Task: estimate the DFT-PBEsol result for InGa<sub>2</sub>P<sub>3</sub> (Cmc2<sub>1</sub>, orthorhombic) (under biaxial strain of +2.4% in the (100) plane, other dimensions fixed) (remark: doubtful).
Answer: ε<sub>s</sub> 13.7

Q: What does DFT-PBEsol give for ScLaO<sub>3</sub> (C2/c, monoclinic)?
A: The ε<sub>s</sub> is 31.6.
In the lab, ScLaO3 (Pnma) shows a static permittivity of 30 (298 K).

Q: What does DFT-PBEsol give for AgGa4AlS8 (P-42m)?
A: The ε<sub>s</sub> is 9.6.

Task: estimate the DFT-r2SCAN result for Ba<sub>2</sub>Bi<sub>2</sub>O<sub>2</sub>S<sub>3</sub> (C2/m, monoclinic) ((100)-plane biaxial strain: -1.5%).
Answer: ε<sub>s</sub> 48.7

Task: estimate the DFT-PBEsol result for K<sub>2</sub>SnZn<sub>2</sub>Te<sub>4</sub> (C2/m, monoclinic) (remark: doubtful).
Answer: ε<sub>s</sub> 21.1

Q: What does DFT (LDA) give for zincblende ZnSe (F-43m, cubic) (at p = 1 GPa)?
A: The ε<sub>s</sub> is 10.0.
Experiment gives ZnSe (zincblende, F-43m) at ambient pressure a static permittivity of 9.2.

Task: estimate the DFT-PBEsol result for CaIrO3-type MgGeO<sub>3</sub> (+0.75% strain applied along the [010] axis).
Answer: ε<sub>s</sub> 21.4
Experiment gives unstrained MgGeO3 (Pbca) a static permittivity of 6.8 (polycrystal, microwave dielectric measurement).

Q: What does DFT-PBEsol give for Rb<sub>2</sub>IBrF<sub>2</sub> (Cmcm, orthorhombic)?
A: The ε<sub>s</sub> is 9.1.

Q: What does DFT-PBEsol give for Cu<sub>2</sub>ZnSiS<sub>4</sub> (Pc, monoclinic) (+1% strain applied along the [100] axis)?
A: The ε<sub>s</sub> is 9.7.

Q: What does DFT-r2SCAN give for Ca<sub>4</sub>PBr<sub>5</sub> (C2/m, monoclinic)?
A: The ε<sub>s</sub> is 7.3.

Task: estimate the DFT-PBEsol result for LuAlTa<sub>2</sub>O<sub>8</sub> (Cmmm, orthorhombic).
Answer: ε<sub>s</sub> 64.1

Task: estimate the DFT-PBEsol result for Li<sub>2</sub>BiSbSe<sub>4</sub> (P2/m, monoclinic) (remark: doubtful).
Answer: ε<sub>s</sub> 110.8

Q: What does DFT-PBEsol give for KNa<sub>2</sub>PO<sub>3</sub>S (Cm, monoclinic)?
A: The ε<sub>s</sub> is 7.5.

Q: What does DFT-PBEsol give for Ca<sub>5</sub>B<sub>3</sub>O<sub>9</sub>F (Cm, monoclinic) (ε = +1.5% along [010], all other strain components zero)?
A: The ε<sub>s</sub> is 11.8.

Q: What does DFT-PBEsol give for CsCl2 (I4/mmm)?
A: The ε<sub>s</sub> is 9.1.

Q: What does DFT-PBEsol give for NaSr<sub>2</sub>LaSe<sub>4</sub> (P2/m, monoclinic) (under biaxial strain of -1.5% in the (001) plane, other dimensions fixed)?
A: The ε<sub>s</sub> is 13.3.

Q: What does DFT-r2SCAN give for FrAu<sub>2</sub>CuSe<sub>2</sub> (C2/m, monoclinic)?
A: The ε<sub>s</sub> is 7.5.

Task: estimate the DFT-r2SCAN result for La<sub>4</sub>S<sub>2</sub>TeSeH<sub>4</sub> (C2/m, monoclinic) ((001)-plane biaxial strain: +2.4%).
Answer: ε<sub>s</sub> 16.6

Q: What does DFT-r2SCAN give for defect stannite ZnGa2Se4 (I-42m)?
A: The ε<sub>s</sub> is 10.0.

Q: What does DFT (LDA) give for RbMgSb (P4/nmm, tetragonal) (at p = 0.5 GPa) (remark: doubtful)?
A: The ε<sub>s</sub> is 11.8.

Task: estimate the DFT-PBEsol result for Ba<sub>2</sub>ZrSnO<sub>6</sub> (Fm-3m, cubic) (at p = 1.5 GPa).
Answer: ε<sub>s</sub> 27.4

Task: estimate the DFT-r2SCAN result for LiInGeF<sub>6</sub> (P312, trigonal).
Answer: ε<sub>s</sub> 14.7

Q: What does DFT-PBEsol give for ZrTi<sub>2</sub>O<sub>6</sub> (Cm, monoclinic) (at p = 10 GPa)?
A: The ε<sub>s</sub> is 31.5.

Task: estimate the DFT-PBEsol result for Li2BaSnTe2Se2 (Fmm2) (on the lattice of Li2SrSnTe2Se2) (remark: doubtful).
Answer: ε<sub>s</sub> 12.2